Q: What does rev-vdW-DF2 give for BiSbSeTe2 in C2/m (+1.6% biaxial strain in the (100) plane)?
A: The volume is 32 Å³ per atom.

Q: What does r2SCAN meta-GGA give for LaPt4Si4Y in Cmmm (uniaxial strain ∥ [100]: -1%)?
A: The lattice constant a is 5.993 Å, the lattice constant b is 9.962 Å, the lattice constant c is 6.084 Å, the density is 10.24 g/cm³, the mean distance to the nearest neighbour is 2.583 Å and the shortest distance from Pt to its first shell of neighbours is 2.403 Å.

Task: estimate the BLYP+D4 result for O2Si in P1.
Answer: volume 17 Å³ per atom
Experimentally, O2Si (P1) has a volume of 14.74 Å³/atom (diffraction).

Task: estimate the SevenNet-0+D3(BJ) (machine-learned potential) result for a nanosheet of Cl3Ga.
Answer: lowest optical phonon at the zone centre (negative if imaginary) 85.41 cm⁻¹

Task: estimate the DFT-LDA result for AlB2As3 in Cmcm (remark: doubtful: it includes the strain energy of another functional's geometry).
Answer: energy of formation 0.5 eV per atom

Q: What does MACE-MPA-0 (machine-learned potential) give for La2ZnSiO6 in P4/mmm?
A: The volume is 12 Å³ per atom.

Q: What does r2SCAN meta-GGA give for Sb in Pm-3m (at 3 GPa)?
A: The volume is 28 Å³ per atom.
As measured, Sb (Pm-3m) at ambient pressure has a volume of 31.55 Å³/atom (diffraction).

Task: estimate the PET-MAD-S 1.6 (machine-learned potential) result for ordered Sn0.875Si0.125 in P3m1.
Answer: volume 33 Å³ per atom